Calculated properties

When HfSi2GeO8 [Cmm2] (pressure: 3 GPa) is calculated with DFT (PBEsol), the volume is 9.3 Å³ per atom.
When MgAlNS [P4/mmm] is calculated with r2SCAN meta-GGA, the mean electron effective mass is 0.13 electron masses.
We ran vdW-DF2 on SrAu2Ga [R-3m] (remark: doubtful: it relaxed to a cell whose proportions differ from the given one's by over 8%) and found that its calculated band gap is 0.00 eV.
When Zr3VN2 [Amm2] is calculated with TPSS, the density of states within about 0.2 eV of the Fermi level is 0.563 states/eV per atom.
When Rb2NbSeCl5 [I4mm] is calculated with DFT (PBEsol), the elastic Debye temperature is 152.2 K.
When YScInN3 [Imm2] (-1% biaxial strain in the (001) plane) is calculated with HSE06 hybrid DFT, the calculated smallest direct gap is 2.644 eV.
We ran SCAN0 on ScCuTe2 [P-421m] and found that its calculated band gap is 1.71 eV.
When ferroelectric LiTaO3 [R3c] (pressure: 10 GPa) is calculated with r2SCAN meta-GGA, the lowest optical phonon at the zone centre (negative if imaginary) is 155.5 cm⁻¹, the mean lattice thermal conductivity at 300 K is 11.02 W/(m K), the lattice thermal conductivity across the c axis at 300 K is 9.826 W/(m K), the lattice thermal conductivity along the c axis at 300 K is 13.40 W/(m K) and the mean lattice thermal conductivity at 300 K with a single isotope of each element is 11.04 W/(m K). As measured, LiTaO3 (trigonal, R3c) at ambient pressure has a thermal conductivity of 4.4 W/(m K).
When Pt9Al2Ga [P-3m1] is calculated with HISS, the volume is 14.5 Å³ per atom.
We ran r2SCAN meta-GGA on Mn2CoGe [F-43m] ([110]–[001] shear strain: +4.5%) (remark: doubtful: the run may have ended in a false, metastable or unconverged electronic or spin state) and found that its net magnetic moment is 2.22 μB per atom. Experiment gives unstrained Mn2CoGe (F-43m) a saturation moment per atom of 0.7475 μB (polycrystal, 5 K, SQUID).
When NiTe2 [Pnnm] is calculated with PBEsol+DMFT, the largest lasting moment of a d shell in the paramagnet is 0.118 μB, the largest instantaneous moment of a d shell is 1.010 μB and the mass enhancement of the quasiparticles is 1.252.
We ran DFT (PBEsol) on Ni2GeSb [P-6m2] and found that its resistivity times mean free path, ρλ (along c) is 11.76 10⁻¹⁶ Ω m².
When TiOs2Sn [Fm-3m] is calculated with HISS, the calculated smallest direct gap is 1.835 eV, the shear modulus (Hill average) is 163.2 GPa, the Young's modulus (Hill average) is 410.9 GPa, the elastic constant C11 is 485.1 GPa, the elastic constant C12 is 182.7 GPa and the elastic constant C44 is 171.8 GPa.
We ran SevenNet-0 (machine-learned potential) on NaKH2 [R3m] and found that its lowest optical phonon at the zone centre (negative if imaginary) is 24.79 cm⁻¹.
We ran DFT (PBEsol) on ordered Ba0.5Ca0.5S [R-3m] (lattice parameters set to SrCaS2 values) and found that its calculated band gap is 1.64 eV.
We ran HSE06 hybrid DFT on ordered Al0.5In0.5P0.75Sb0.25 [Pmm2] and found that its volume is 24.9 Å³ per atom.
When Hg2Zn3Se4Te [R3m] (at 6 GPa) is calculated with r2SCAN meta-GGA (remark: without LO-TO splitting), the highest zone-center phonon frequency is 260 cm⁻¹.
We ran r2SCAN meta-GGA on PtAu3 [C2/m] and found that its volume is 16.9 Å³ per atom.
We ran r2SCAN meta-GGA on CsGaGeSeS3 [P1] (remark: without LO-TO splitting) and found that its highest zone-center phonon frequency is 382 cm⁻¹.
We ran Stillinger-Weber (force field) on Zn7S4Se3 [R3m] and found that its bulk modulus is 83 GPa.
We ran DFT (PBEsol) on Pd2P [Fm-3m] (remark: without LO-TO splitting) and found that its highest zone-center phonon frequency is 277 cm⁻¹.
We ran DFT (PBEsol) on KNbCl6 [R-3] (pressure: 8 GPa) and found that its static dielectric constant is 10.7.
When Pb2SnBr6 [R-3m] (pressure: 1 GPa) is calculated with r2SCAN+rVV10, the volume is 33.0 Å³ per atom.
When InB3P2As2 [Amm2] is calculated with HSE06 hybrid DFT, the formation energy is 0.13 eV per atom.